Simulation summary

[HSE] cubic BaSnO3 (Pm-3m), Cu substituting for Sn, 1 in 7 (remark: doubtful): calculated widest gap near the Fermi level = 1.406 eV; vs experiment: undoped BaSnO3 (cubic perovskite, Pm-3m): band gap = 2.97 eV (single crystal, 300 K, STEM-EELS)
[GGA-PBEsol] BaPdInSn2, (100)-oriented slab, ~10 Å thick, indexed on the ordered crystal's axes, outermost In replaced by Cd: work function = 3.64 eV
[AM05] hexagonal perovskite Ba5Nb4O15 (remark: doubtful: it includes the strain energy of another functional's geometry): formation energy = -3.03 eV per atom
[HSE03] Y2Ge3N4O3, (100) film, about 8 Å thick (on the ordered crystal's own axes), with P for the outermost N: ionization energy = 5.68 eV
[vdW-DF2] Zn2PBr (P-4m2, No. 115), neutral phosphorus-on-zinc antisite defect (PZn), 32-atom supercell: net spin moment of the cell = 1 μB, largest spin moment on one atom = 0.614 μB
[rev-vdW-DF2] HfZrSeTe3 (Cm), I substituting for Te (site 2 of 3), 1 in 18 (remark: doubtful: it includes the strain energy of another functional's geometry): substitution energy = -0.45 eV
[r²SCAN] Co2AgAl (P3m1, No. 156): lattice constant a = 2.711 Å, lattice constant c = 8.434 Å, density = 7.819 g/cm³, mean distance to the nearest neighbour = 2.517 Å, shortest distance between two atoms = 2.416 Å
[EAM (force field)] Fe4NiAl5 (P4/mmm, No. 123): shear modulus (Hill average) = 36.89 GPa, Young's modulus (Hill average) = 96.27 GPa, elastic constant C11 = 104.5 GPa, elastic constant C12 = 71.94 GPa, elastic constant C13 = 71.64 GPa, elastic constant C33 = 101.4 GPa
[PET-OMAD-S (machine-learned potential)] Rb2PdBr4Cl2 (I4/mmm, No. 139): shear modulus (Hill average) = 6.59 GPa, Young's modulus (Hill average) = 16.89 GPa, elastic constant C11 = 23.19 GPa, elastic constant C12 = 7.16 GPa, elastic constant C13 = 8.96 GPa, elastic constant C33 = 20.02 GPa
[rev-vdW-DF2] PbSnTe2 (Amm2, No. 38), aluminum-on-tin substitution (AlSn), 1 in every 6 substituted: substitution energy = 0.43 eV
[r2SCAN+D3(BJ)-ATM] (0 1 0)-oriented Mo6Ag surface (Fmmm, No. 69), 4.4-Å-thick slab: work function = 4.39 eV
[MS2] Cd5Pb3S2Se2Te4 (Fmmm, No. 69) (remark: doubtful: it includes the strain energy of another functional's geometry): formation energy = -0.32 eV per atom
[r2SCAN+SOC] (1 0 0)-oriented CaTl2Br4 surface (C2/m, No. 12), 12.2-Å-thick slab: ionization energy = 6.50 eV
[GGA-PBEsol] Sn3AsTe2, (110) film, about 12 Å thick (on the ordered crystal's own axes), with Ti for the outermost Sn: work function = 3.99 eV
[EAM (force field)] Ti3Fe2Al (P4/mmm, No. 123) (remark: doubtful: it relaxed to a cell whose proportions differ from the given one's by over 8%): bulk modulus = 85 GPa
[SevenNet-0 (machine-learned potential)] La3UAs4 (Pm-3m): formation energy = -1.34 eV per atom
[GGA-PBEsol] BaSc2S3 (P-3m1, No. 164): bulk modulus = 82 GPa
[HSE] Y3Sc2Al3O12 garnet, neutral scandium-on-aluminum antisite defect (ScAl), 80-atom supercell: calculated widest gap near the Fermi level = 6.279 eV, calculated gap between filled and empty levels = 6.279 eV; vs experiment: undoped Y3Sc2Al3O12 (garnet, Ia-3d): band gap = 6.0 eV (298 K)
[GGA-PBEsol] NbRh2Al3 (P4/mmm, No. 123), mercury-on-aluminum substitution (HgAl) (8-fold site), 1 in every 12 substituted: substitution energy = 2.86 eV
[HSE] Rb2NbO3F (I4mm), (100) surface, 10.0 Å film: ionization energy = 4.51 eV
[r²SCAN] Sc2CrH6 (Fm-3m, No. 225), neutral lithium interstitial (Li_i), relative to the pure elements, supercell of 36 atoms: formation energy = 0.61 eV
[GGA-PBEsol] (11-20)-oriented BaVF6 surface (R-3, No. 148), 7.4-Å-thick slab (remark: doubtful: the gap is so narrow that the bands may be crossed or inverted): calculated band gap = 0.02 eV
[r2SCAN+D3(BJ)-ATM+SOC] Cs2TlSb (Imm2), (100) surface, 9.2 Å film (remark: doubtful: it includes the strain energy of another functional's geometry): surface energy = 0.28 J/m²
[GGA-PBEsol] Fe4Pd2Pt3 (Fmm2, No. 42): magnetic moment = 1.44 μB per atom
[HISS] (11-20)-oriented MgZn4S4Te surface (R3m, No. 160), 5.9-Å-thick slab: calculated band gap = 3.44 eV
[r²SCAN] (1 1 0)-oriented HfIrCoAl surface (F-43m, No. 216), 6.5-Å-thick slab (remark: doubtful: it includes the strain energy of another functional's geometry): surface energy = 2.30 J/m²
[r²SCAN] (10-10)-oriented Hf2GaN surface (P63/mmc, No. 194), 13.8-Å-thick slab: work function = 4.01 eV
[r²SCAN] Ti2FePtN (Cmmm, No. 65): spin polarisation near the Fermi level = -2.16 %, largest spin moment on one atom = 2.557 μB
[PBE0] hexagonal Na3P (P63/mmc, No. 194), neutral vacancy on the sodium sublattice (VNa) (9-fold site), 24-atom supercell (remark: doubtful: a hybrid seldom loses a moment, so this one has probably kept a false state from its start): calculated widest gap near the Fermi level = 1.242 eV, calculated gap between filled and empty levels = 0.000 eV, net spin moment of the cell = 0.000 μB, largest spin moment on one atom = 0.001 μB
[r²SCAN] BaSrCd3Hg (R3m, No. 160): formation energy = -0.36 eV per atom
[SCAN+rVV10] LuTeH (P-6m2), (11-20) surface, 3.9 Å film: electron affinity = 4.88 eV
[rVV10] SbSeCl (R-3m, No. 166), germanium-on-antimony substitution (GeSb), 1 in every 8 substituted: substitution energy = 0.53 eV